{"compound": "MgZnSnO4", "space_group": "P4_122, No. 91", "method": "HSE06 hybrid DFT", "calculated band gap [eV]": 4.0}
{"compound": "Cd3ZnTe4", "space_group": "P-43m", "method": "HSE06 hybrid DFT", "calculated band gap [eV]": 1.7}
{"compound": "α-Sr2VO4", "space_group": "I4/mmm, No. 139", "method": "r2SCAN+U", "calculated band gap [eV]": 0.8, "measured": "Sr2VO4 (I4/mmm): band gap = 0.2 eV (film, optical conductivity)"}
{"compound": "Al15C8SbS8", "space_group": "C2, No. 5", "method": "HSEsol", "calculated band gap [eV]": 0.3}
{"compound": "Ag24Mg7CdF48", "space_group": "P-1, No. 2", "method": "HSE06 hybrid DFT", "calculated band gap [eV]": 1.6}
{"compound": "Ba3SiS5", "space_group": "Pnma, No. 62", "method": "HSE06 hybrid DFT", "calculated band gap [eV]": 3.8}
{"compound": "CaGeO3", "space_group": "P2_1/c, No. 14", "method": "HSE06 hybrid DFT", "calculated band gap [eV]": 5.2}
{"compound": "Hf5MoN6", "space_group": "C2/m, No. 12", "method": "DFT (PBEsol)", "calculated band gap [eV]": 0.0}
{"compound": "YbAu3", "space_group": "Pmmn", "method": "DFT (PBEsol)", "calculated band gap [eV]": 0.0}
{"compound": "La8V7WO32", "space_group": "P1, No. 1", "method": "HSE06 hybrid DFT", "calculated band gap [eV]": 2.5}
{"compound": "PrTeCl", "space_group": "P4/nmm, No. 129", "method": "HSE06 hybrid DFT", "remark": "4f levels left out", "calculated band gap [eV]": 1.0}
{"compound": "PtGe32Si31", "space_group": "P-43m, No. 215", "method": "HSE06 hybrid DFT", "calculated band gap [eV]": 0.0}
{"compound": "Bi8CuIn3Nb4O28", "space_group": "P1, No. 1", "method": "HSE06 hybrid DFT", "calculated band gap [eV]": 1.9}
{"compound": "Sr2SiS4", "space_group": "P2_1/m, No. 11", "method": "HSE06 hybrid DFT", "calculated band gap [eV]": 4.0, "measured": "optical gap = 4.35 eV (roughly, the onset of absorption, at an unstated temperature, by diffuse reflectance, on a powder)"}
{"compound": "monoclinic In2Ge2O7", "method": "HSE06 hybrid DFT", "calculated band gap [eV]": 3.8, "measured": "band gap = 4.43 eV"}
{"compound": "RbTmW2O8", "space_group": "P-1", "method": "HSE06 hybrid DFT", "remark": "4f levels left out", "calculated band gap [eV]": 5.1}
{"compound": "SrCu2S2", "space_group": "I4_1/amd, No. 141", "method": "HSE06 hybrid DFT", "calculated band gap [eV]": 3.1}
{"compound": "Ca2Sb2S5", "space_group": "P21/c", "method": "G0W0 with spin-orbit coupling", "calculated band gap [eV]": 2.5}
{"compound": "Li4Ge2O5", "space_group": "Cm, No. 8", "system": "NSP calculation", "method": "HSE06 hybrid DFT", "calculated band gap [eV]": 4.8}
{"compound": "Mg15Zn8SnSe16S8", "space_group": "P1, No. 1", "system": "start: r²SCAN", "method": "GW (G₀W₀@r2SCAN)", "calculated band gap [eV]": 2.7}
{"compound": "Li2ZrO3", "space_group": "C2/m", "method": "HSE06 hybrid DFT", "calculated band gap [eV]": 5.8, "measured": "Li2ZrO3 (C2/c): smallest direct gap = 5.5 eV (powder, UV-vis diffuse reflectance)"}
{"compound": "Bi3TaO7", "space_group": "C222_1, No. 20", "method": "HSE06 hybrid DFT", "calculated band gap [eV]": 3.4}
{"compound": "GdSbO4", "space_group": "C2/c", "method": "HSE06 hybrid DFT", "calculated band gap [eV]": 4.0}
{"compound": "LiGeTaO5", "space_group": "P21/c", "method": "r2SCAN meta-GGA", "calculated band gap [eV]": 4.4}